We ran HSE06 on PdSi2 (I4/mcm) (remark: without LO-TO splitting) and found that its highest optical phonon frequency at Γ is 402 1/cm.

When ScIn2AlN4 (Amm2) is calculated with PET-MAD-S 1.6 (machine-learned potential) (remark: without LO-TO splitting), the highest optical phonon frequency at Γ is 661 1/cm.

When Zn<sub>2</sub>Pt<sub>2</sub>Rh<sub>2</sub>VNb (C222) is calculated with HSE06 (remark: without LO-TO splitting), the highest optical phonon frequency at Γ is 265 1/cm.

When Ir<sub>5</sub>Ta<sub>3</sub> (Amm2) (at 12 GPa) is calculated with HSE06 (remark: without LO-TO splitting), the highest optical phonon frequency at Γ is 233 1/cm.

We ran PET-OMat-S (machine-learned potential) on Al<sub>4</sub>NP<sub>2</sub>As (P-4m2) (remark: without LO-TO splitting) and found that its highest optical phonon frequency at Γ is 498 1/cm.

When Ni<sub>3</sub>Rh<sub>2</sub> (Immm) (-0.5% biaxial strain in the (100) plane) is calculated with PBEsol (remark: without LO-TO splitting), the highest optical phonon frequency at Γ is 266 1/cm.

When Mg2Zn2S3Se (Pm) (+1.6% uniaxial strain along [010], other dimensions held) is calculated with PBEsol (remark: without LO-TO splitting), the highest optical phonon frequency at Γ is 346 1/cm.

When ZrGeO4 (I41/a) (+1.6% biaxial strain in the (100) plane) is calculated with r2SCAN (remark: without LO-TO splitting), the highest optical phonon frequency at Γ is 781 1/cm. In the lab, unstrained ZrGeO4 (I41/a) shows a highest zone-centre phonon of 802 cm⁻¹ (powder, Raman spectroscopy).

When NbO (Pm-3m) (+3% biaxial strain in the (110) plane) is calculated with r2SCAN (remark: without LO-TO splitting), the highest optical phonon frequency at Γ is 468 1/cm.

We ran HSE06 on AlB2-type CrB2 (P6/mmm) (+2.25% biaxial strain in the (11-20) plane, other dimensions held) (remark: without LO-TO splitting) and found that its highest optical phonon frequency at Γ is 904 1/cm.

When HfY<sub>2</sub>Mg<sub>3</sub> (P4/mmm) is calculated with PBEsol (remark: without LO-TO splitting), the highest optical phonon frequency at Γ is 245 1/cm.

We ran SevenNet-0 (machine-learned potential) on Tl<sub>2</sub>Se (P-3m1) (on the lattice of In2Se) (remark: without LO-TO splitting) and found that its highest optical phonon frequency at Γ is 119 1/cm.

When Ge3SnTe4 (I-42m) is calculated with LDA (remark: without LO-TO splitting), the highest optical phonon frequency at Γ is 151 1/cm.

When ordered Ta<sub>0.75</sub>Nb<sub>0.25</sub>N (Pmm2) is calculated with SevenNet-0 (machine-learned potential) (remark: without LO-TO splitting), the highest optical phonon frequency at Γ is 605 1/cm.

When B1 MgSe (+3.6% uniaxial strain along [001]) is calculated with PBEsol (remark: without LO-TO splitting), the highest optical phonon frequency at Γ is 206 1/cm.

We ran MACE-MPA-0 (machine-learned potential) on CuCoWTi (Pmmm) (-1% uniaxial strain along [001]) (remark: without LO-TO splitting) and found that its highest optical phonon frequency at Γ is 265 1/cm.